Calculated properties

At the r²SCAN level, Sc2GaN3 (space group I4/mmm) (-1% biaxial strain in the (001) plane) shows a V/N of 11 A^3/atom.
According to LDA, CsGaSe2 (space group C2) (remark: doubtful) has a calculated E$_{g}$ (direct) of 2.226 eV.
According to BLYP, Mg$_{3}$AlGaS$_{6}$ (space group R3m) (remark: doubtful: the gap is so narrow that the bands may be inverted) has a conduction-band effective mass of 0.35 m_0.
According to PET-OMat-S (machine-learned potential), SrLaYAg (space group P4mm) has an elastic constant C$_{44}$ of 18.84 GPa, a Poisson's ratio (Voigt–Reuss–Hill average) of 0.283, a longitudinal wave velocity of the polycrystalline aggregate of 2.835 km s⁻¹, a transverse wave speed c$_{T}$ in a polycrystalline solid of 1.559 km s⁻¹ and a θ$_{D}$ from elastic constants of 160.3 K.
According to GGA-PBEsol, Y$_{2}$SSe$_{2}$ (space group Immm) has an ε$_{s}$ of 17.
According to WC, L12-ordered Ni$_{3}$Co has an electronic density of states near the Fermi level (within about 0.2 eV) of 1.539 states/eV per atom, an average Fermi velocity of 2.308 10⁵ m/s, a degree of spin polarisation around E$_{F}$ of -79.85 % and a largest atomic spin magnetic moment of 1.720 μ_B. When Ni3Co (Fm-3m) is measured, the ordered moment is 1.9 μB (for Co, neutron diffraction).
According to HSE, Y$_{2}$Ga$_{2}$AlSb$_{5}$ (space group R3m) (remark: without LO-TO splitting) has a highest phonon wavenumber at q = 0 (without LO–TO splitting) of 314 cm⁻¹.
At the PET-MAD-S 1.6 (machine-learned potential) level, MgHg$_{4}$Se$_{3}$Te$_{2}$ (space group R3m) shows an elastic constant C$_{44}$ of 11.00 GPa, a Poisson's ratio (Voigt–Reuss–Hill average) of 0.359, a longitudinal wave velocity of the polycrystalline aggregate of 2.936 km s⁻¹, a transverse wave speed c$_{T}$ in a polycrystalline solid of 1.375 km s⁻¹ and a θ$_{D}$ from elastic constants of 146.0 K.
According to GGA-PBEsol, AlIn$_{3}$P$_{2}$AsSb (space group P1) (remark: without LO-TO splitting) has a highest phonon wavenumber at q = 0 (without LO–TO splitting) of 404 cm⁻¹.
At the AM05 level, TaRu$_{5}$Al$_{4}$ (space group P4/mmm) shows an E$_{form}$ of -0.6 eV atom⁻¹.
At the HSE06+D3(BJ) level, Y$_{2}$In$_{2}$SeS$_{5}$ (space group Cm) shows a V/N of 25 A^3/atom.
According to r²SCAN, Lu$_{2}$In (space group P6$_{3}$/mmc) has a V/N of 26 A^3/atom.
At the r²SCAN level, SrRuGe$_{3}$ (space group I4mm) shows a cell length a of 4.477 Å, a c-axis length of 10.12 Å, a D$_{calc}$ of 6.654 g/cm^3 and a mean distance to the closest neighbouring atom of 2.591 Å.
According to CHGNet 0.3.0 (machine-learned potential), FeNi$_{2}$Te$_{4}$ (space group C2/m) (remark: without LO-TO splitting) has a highest phonon wavenumber at q = 0 (without LO–TO splitting) of 199 cm⁻¹.
According to HISS, ZrNiCuAl (space group F$\bar{4}$3m) has a calculated bandgap energy of 0.0 eV.
According to HISS, CuGeSb (space group P213) (remark: without LO-TO splitting) has a highest phonon wavenumber at q = 0 (without LO–TO splitting) of 207 cm⁻¹.
According to revTPSS, ScYO4 (space group Cm) has a V/N of 12 A^3/atom.
At the MS0 level, CaRhNi (space group Imma) shows a calculated bandgap energy of 0.0 eV.
At the vdW-DF3-opt2 level, Ta3MoSi2 (space group Fmm2) shows a V/N of 16 A^3/atom.
At the GGA-PBEsol level, barium hexafluorozirconate (space group Fm$\bar{3}$m) shows a V/N of 24 A^3/atom. When BaZrF6 (Cmme) is measured, the volume is 15.02 Å³/atom (293 K, diffraction).
At the PET-OMAD-S (machine-learned potential) level, CaNiBN (space group P4/nmm) shows an elastic constant C$_{44}$ of 69.02 GPa, a Poisson's ratio (Voigt–Reuss–Hill average) of 0.251, a longitudinal wave velocity of the polycrystalline aggregate of 7.414 km s⁻¹, a transverse wave speed c$_{T}$ in a polycrystalline solid of 4.274 km s⁻¹ and a θ$_{D}$ from elastic constants of 626.9 K.
According to r²SCAN, mercury tungstate (space group I4$_{1}$/a) (remark: without LO-TO splitting) has a highest phonon wavenumber at q = 0 (without LO–TO splitting) of 900 cm⁻¹. Measurements on HgWO4 (C2/c) find a highest zone-centre phonon of 924 cm⁻¹ (powder, Raman scattering at ambient pressure).
At the OFR2 level, HfSe (space group P6$_{3}$/mmc) shows an orientationally averaged unscreened plasma frequency of 3.555 eV, an unscreened plasma energy in the basal plane of 3.501 eV, an unscreened plasma frequency along c of 3.660 eV, a ρ$_{0λ}$ averaged over transport directions of 24.59 10⁻¹⁶ Ω m², an in-plane ρλ product of 23.58 10⁻¹⁶ Ω m² and a ρ × λ parallel to the c axis of 26.91 10⁻¹⁶ Ω m².
According to HSE12s+SOC, Cs$_{2}$KNaOAt$_{2}$ (space group Immm) has a VRH shear modulus G of 4.11 GPa, a Hill Young's modulus E$_{H}$ of 11.01 GPa, a highest Γ-point phonon frequency of the simulation cell of 283.8 cm⁻¹, a Poisson's ratio (Voigt–Reuss–Hill average) of 0.340, a longitudinal wave velocity of the polycrystalline aggregate of 1.941 km s⁻¹ and a transverse wave speed c$_{T}$ in a polycrystalline solid of 0.956 km s⁻¹.
At the GGA-PBEsol level, Sr$_{3}$Ti$_{2}$SnO$_{9}$ (space group P$\bar{3}$m1) shows an ε$_{s}$ of 128.
At the r²SCAN+D3(BJ)-ATM level, WRuIr$_{2}$ (space group Ama2) shows an E$_{form}$ of -0.3 eV atom⁻¹.
At the PET-OMat-S (machine-learned potential) level, the Sr-La-Ni compound SrLaNi4 (space group F-43m, #216) (remark: without LO-TO splitting) shows a highest phonon wavenumber at q = 0 (without LO–TO splitting) of 195 cm⁻¹.
At the r²SCAN+rVV10 level, germanium selenide (space group Cmcm) shows a D$_{calc}$ of 4.797 g/cm^3, a mean distance to the closest neighbouring atom of 2.380 Å, a cell length a of 3.616 Å, a lattice constant b of 13.93 Å, a c-axis length of 4.168 Å and a mean bond length between the Se site and its 2 nearest neighbours of 2.380 Å. As measured, GeSe (Pnma) has a density of 5.6 g/cm³.
According to CAM-B3LYP, Cs$_{2}$Pb$_{2}$I$_{2}$Cl$_{3}$Br (space group Amm2) (+5.4% shear strain between [100] and [001]) (remark: without LO-TO splitting) has a highest phonon wavenumber at q = 0 (without LO–TO splitting) of 217 cm⁻¹.
According to PET-MAD-S 1.6 (machine-learned potential), Ba2ZnO2I2 (space group C2/m) has a VRH shear modulus G of 16.62 GPa, a Hill Young's modulus E$_{H}$ of 42.53 GPa, a Poisson's ratio (Voigt–Reuss–Hill average) of 0.279, a longitudinal wave velocity of the polycrystalline aggregate of 3.193 km s⁻¹, a transverse wave speed c$_{T}$ in a polycrystalline solid of 1.767 km s⁻¹ and a θ$_{D}$ from elastic constants of 193.3 K.
At the BLYP level, hcp lithium shows a V/N of 20 A^3/atom. When Li (P63/mmc) is measured, the volume is 21.34 Å³/atom (78 K, diffraction).
According to r²SCAN, Li3Tl2Br5 (space group C2/m) (remark: without LO-TO splitting) has a highest phonon wavenumber at q = 0 (without LO–TO splitting) of 345 cm⁻¹.